Simulation summary

crystal; space group; method; mean atomic volume [A^3/atom]; expt.
Pr6Ni2N; #14; r2SCAN; 26.3; -
CaRhAs2; #62; r2SCAN; 20.3; -
Mg6Pt; #63; r2SCAN; 20.3; -
Fe3O4; Imma; r2SCAN+U; 10.7; Fe3O4 (Fd-3m): volume 10.56 Å³/atom (diffraction)